Simulation summary

* Ca2PbTe3 in P-3m1: LDA (VWN) mean electron mass 0.20 electron masses
* Rb2KTlCl4 in P2/m: DFT (r2SCAN) calculated smallest direct gap 4.561 eV
* CdHgZn4Se2Te4 in C2: TASK hole mass (harmonic mean over directions) 0.268 m_e
* Mg3ZnO4 in Pmmm: HSE06+BSE binding energy of the lowest direct exciton 0.616 eV, refractive index at 589 nm with excitons 1.871
* Hf2Ti2CN3 in Pmm2: DFT (r2SCAN) lattice constant a 3.124 Å, lattice constant b 4.444 Å, lattice constant c 6.235 Å, density 9.719 g/cm³, mean distance to the nearest neighbour 2.176 Å
* SnPt3S8 in P-3m1: r²SCAN+D3(BJ) density 6.769 g/cm³, mean distance to the nearest neighbour 2.431 Å, lattice constant a 3.574 Å, lattice constant c 21.30 Å, mean distance from the Sn site to its 6 nearest neighbours 2.546 Å
* LuScN2 in P3m1: WC density of states within about 0.4 eV of the Fermi level 0.049 states/eV per atom
* Nb2Ag in Fmmm: DFT (PBEsol) bulk modulus 163 GPa
* ZrMoN in P4/nmm: DFT (PBEsol) volume 13.2 Å³ per atom
* GeGa2O4 in Ama2: DFT (r2SCAN) lattice constant a 8.285 Å, lattice constant b 9.780 Å, lattice constant c 5.077 Å, density 4.457 g/cm³, mean distance to the nearest neighbour 1.835 Å, shortest distance from Ga to its first shell of neighbours 1.781 Å
* Mg4CoNiO6 in C2/m: DFT (PBEsol) bulk modulus 175 GPa
* Sr2Au3Si in Pmm2: PET-OMAD-S (machine-learned potential) (remark: without LO-TO splitting) top optical phonon 328 cm⁻¹
* ScTiCu4In2 in P4/mmm: DFT (PBEsol) energy of formation -0.26 eV per atom
* wolframite-type MgWO4 in P2/c, +2.25% shear strain between [100] and [010]: DFT (PBEsol) energy relative to the unstrained cell 0.768 meV/atom, shear stress 1.012 GPa
* NaAu3SnTe4 in P-43m: DFT (PBEsol) (remark: doubtful) density of states within about 0.2 eV of the Fermi level 0.542 states/eV per atom
* BaInP in P3m1, using the SrInP cell parameters: hybrid DFT (HSE06) calculated band gap 0.39 eV
* CoAl5 in P4/mmm: DFT (r2SCAN) volume 14.4 Å³ per atom
* CoIrGe2Si2 in R-3m: rev-vdW-DF2 volume 15.2 Å³ per atom
* Te2Se in R3m, +2.4% biaxial strain in the (0001) plane, other dimensions held: r²SCAN+D3(BJ) mean distance to the nearest neighbour 2.917 Å, shortest distance from Te to its first shell of neighbours 2.863 Å, longest distance from Te to its first shell of neighbours 3.025 Å
* MAX-phase Ta2GaC: hybrid DFT (HSE06) energy of formation -0.65 eV per atom
* Co4P4SeS3 in R3: hybrid DFT (HSE06) energy of formation -0.56 eV per atom
* Ti4GaIn in P-6m2: PET-MAD-S 1.6 (machine-learned potential) (remark: without LO-TO splitting) top optical phonon 280 cm⁻¹
* Ga3AlN2SbP in Cm: hybrid DFT (HSE06) (remark: doubtful: the cell and its end members may not have kept one structure) energy of mixing from Ga3AlN2P2 and Ga3AlN2Sb2 in the Cmm2 structure 94.73 meV/atom
* InAlBAs3 in Pmn2_1, using the InAlBP3 cell parameters: HSE03 calculated band gap 0.59 eV
* MnCoNi10 in C2/m: SOGGA net moment 0.91 μB per atom
* PdNiCuGa in I-4m2: DFT (PBEsol) lowest optical phonon at the zone centre (negative if imaginary) 143.5 cm⁻¹, resistivity from phonons at 300 K (in the basal plane) 5.536 μΩ cm, resistivity from phonons at 300 K (along c) 2.795 μΩ cm, electron-phonon coupling constant λ 0.148, electrons' mean free path at 300 K 25.24 nm
* rutile stannic oxide in P4_2/mnm, (100) biaxial strain, ε∥ = +1.5%, ε⊥ = 0: DFT (r2SCAN) energy relative to the unstrained cell 7.512 meV/atom, mean in-plane stress, positive in tension 6.966 GPa
* Mg2HfTiO6 in R3: hybrid DFT (HSE06) volume 10.8 Å³ per atom
* KLuSe2 in P-3m1, (10-10) biaxial strain, ε∥ = +2%, ε⊥ = 0: hybrid DFT (HSE06) calculated smallest direct gap 3.274 eV
* ScTi2N3 in Immm: BEEF-vdW (remark: doubtful: it includes the strain energy of another functional's geometry) energy of formation -1.72 eV per atom
* Mo2Ge in P-31m: DFT (LDA) (remark: doubtful: it relaxed to a cell whose proportions differ from the given one's by over 8%) density of states within about 0.4 eV of the Fermi level 0.592 states/eV per atom
* beta-lead monoxide in Pbcm, under biaxial strain of +1% in the (100) plane: hybrid DFT (HSE06) calculated smallest direct gap 3.275 eV [measured: unstrained PbO (P4/nmm): smallest direct gap 2.84 eV (300 K, optical absorption)]